Calculated properties

Cr₃MnLi₄O₈ (C2/m) / r2SCAN+U / atomic volume: 9 Å³ per atom
Sn2IF3 (Cmcm) / hybrid DFT (HSE06) / atomic volume: 24 Å³ per atom; vs expt.: volume = 22.97 Å³/atom (diffraction)
Gd2BiAuO6 (P-1) / DFT (r2SCAN) / atomic volume: 14 Å³ per atom
FeCuCl₆ (P2/m) / r2SCAN+U / atomic volume: 24 Å³ per atom
ZrPO₄ (I4₁/amd) / DFT (r2SCAN) / atomic volume: 11 Å³ per atom
protactinium tetrafluoride (PaF₄) (P2₁3) / DFT (r2SCAN) / atomic volume: 15 Å³ per atom
rocksalt europium sulfide / DFT (PBE) / atomic volume: 25 Å³ per atom; vs expt.: volume = 26.58 Å³/atom (diffraction)
LiMnPO4 (Pnma) / DFT (r2SCAN) / atomic volume: 11 Å³ per atom; vs expt.: volume = 10.81 Å³/atom (diffraction)
La2O(CN2)2 (C2/c) / DFT (r2SCAN) / atomic volume: 14 Å³ per atom; vs expt.: volume = 13.86 Å³/atom (diffraction)
Ti₂ThN₄ (Pnma) / DFT (r2SCAN) / atomic volume: 14 Å³ per atom
ThYB₄ (Immm) / DFT (r2SCAN) / atomic volume: 13 Å³ per atom
Lu₄Ba₃O₉ (R3) / hybrid DFT (HSE06) / atomic volume: 16 Å³ per atom; vs expt.: volume = 16.24 Å³/atom (diffraction)
ZrSCl (Pmmn) / DFT (r2SCAN) / atomic volume: 23 Å³ per atom
SnSbAs₂ (R3̄m) / DFT (r2SCAN) / atomic volume: 24 Å³ per atom
NaV2O5 (Pmmn) / r2SCAN+U / atomic volume: 12 Å³ per atom; vs expt.: volume = 12.25 Å³/atom (295 K, diffraction)
β-bismuth tetratitanate / DFT (r2SCAN) / atomic volume: 12 Å³ per atom; vs expt.: volume = 12.24 Å³/atom (diffraction)